First-principles data

CdSiN2 (R3m), 16 GPa by MACE-MPA-0 (machine-learned potential) -> volume per atom 11.4 Å³/atom
TlBiS2 (R-3m), at 2 GPa by GLLB-SC -> calculated bandgap 1.02 eV; vs measured: TlBiS2 (R-3m) at ambient pressure: band gap = 0.4 eV
Cu2AsBr (P3m1), -3% uniaxial strain along [11-20] by DFT (PBE) -> density of electronic states g(E) within roughly 0.2 eV on either side of the Fermi level 0.373 states/eV per atom, ⟨vF⟩ 4.831 10⁵ m/s, energy difference ΔE with respect to the unstrained lattice 1.142 meV per atom, stress along the uniaxial loading direction (positive for tension) -0.608 GPa
GeSi5 (P3m1), under biaxial strain of +2% in the (0001) plane by GFN1-xTB (tight binding) -> conduction-band effective mass 0.32 m0
Ru3LaSi2 (P6/mmm), 8 GPa by DFT (PBE) -> unit cell dimension a 5.609 Å, cell length c 3.557 Å, ρ 8.538 g/cc, average nearest-neighbor distance 2.544 Å, shortest Ru–neighbor distance in the first coordination shell 2.405 Å, maximum first-shell Ru–neighbour separation r_max 2.405 Å; vs measured: Ru3LaSi2 (P6/mmm) at ambient pressure: a = 5.676, c = 3.558 Å (powder XRD at room temperature)
Ni2Mn2N (Cmmm), 12 GPa by DFT (r2SCAN) -> density of electronic states g(E) within roughly 0.2 eV on either side of the Fermi level 0.583 states/eV per atom, spin polarisation of the electronic states near the Fermi level 9.60 %, largest local spin magnetic moment μ_spin 3.255 Bohr magnetons
ordered Ga0.5Al1.5O3 (R-3) by PBE+D3 (remark: doubtful: it includes the strain energy of another functional's geometry) -> formation energy from the elements -2.77 eV atom⁻¹
Pt2Ge3 (Pnma) by DFT (PBEsol) -> volume per atom 17.3 Å³/atom
Ga2AlN3 (P-3m1), keeping the AlSc2N3 lattice by GW (G₀W₀@PBEsol) -> calculated bandgap 1.39 eV; vs measured: Ga2AlN3 (alloy, P63mc): band gap = 4.09 eV (film, photoluminescence peak)
InGa4N5 (R3m), +1.5% biaxial strain in the (0001) plane by PET-OMat-S (machine-learned potential) -> energy difference ΔE with respect to the unstrained lattice 5.919 meV per atom, mean in-plane stress σ∥ (positive = tensile) 4.896 GPa
InScYN3 (I4mm), under biaxial strain of +1% in the (100) plane by DFT (r2SCAN) -> calculated bandgap 1.03 eV
cubic PbTiO3 (Pm-3m) by DFT (LDA) (remark: doubtful) -> conduction-band effective mass 0.62 m0
ordered NiGe0.5Si0.5 (Pmc21), -2.4% axial strain in the [100] direction by RPBE -> total DOS at the Fermi energy 0.306 states/eV per atom
Pb2PH (P3m1) by PET-OMat-S (machine-learned potential) (remark: without LO-TO splitting) -> highest phonon wavenumber at q = 0 (without LO–TO splitting) 494 cm-1
Pt4NaSb2 (R-3m) by DFT (r2SCAN) (remark: doubtful) -> density of electronic states g(E) within roughly 0.2 eV on either side of the Fermi level 0.503 states/eV per atom
cubic SrF2 (Fm-3m) by revPBE (remark: doubtful) -> hole effective mass (harmonic mean over directions) 2.432 m0
MoHf2CN2 (P3m1) by PBE+rVV10L -> density of electronic states g(E) within roughly 0.2 eV on either side of the Fermi level 0.351 states/eV per atom
NbTaK2O6 (P4/mmm), 8 GPa by rSCAN -> calculated bandgap 2.08 eV; vs measured: KTa0.5Nb0.5O3 (alloy) at ambient pressure: band gap = 3.6 eV
Nb2Ta2CN3 (P3m1), under biaxial strain of +1% in the (0001) plane by PET-OMat-S (machine-learned potential) -> energy difference ΔE with respect to the unstrained lattice 4.133 meV per atom, mean in-plane stress σ∥ (positive = tensile) 6.029 GPa
SnPt2Li (P63/mmc), under biaxial strain of -0.75% in the (0001) plane by DFT (PBE) -> volume per atom 18.0 Å³/atom
ordered Ti0.5Hf0.5C (P63mc) by PET-OMat-S (machine-learned potential) -> single-crystal elastic constant C44 96.87 GPa, ν_VRH 0.374
Zn2CdMgO4 (Amm2) by DFT (PBEsol) -> volume per atom 13.5 Å³/atom
LiGeNbO5 (Pnma), -1% uniaxial strain along [100] by DFT (PBE) -> unit cell dimension a 7.781 Å, b-axis length 6.780 Å, cell length c 7.635 Å, ρ 4.164 g/cc, average nearest-neighbor distance 1.812 Å, shortest O–neighbor distance in the first coordination shell 1.760 Å; vs measured: LiGeNbO5 (Pnma): a = 7.75, b = 6.713, c = 7.522 Å (on the paper's own axes)
NiFe2 (Cmme) by DFT (PBEsol) -> calculated bandgap 0.00 eV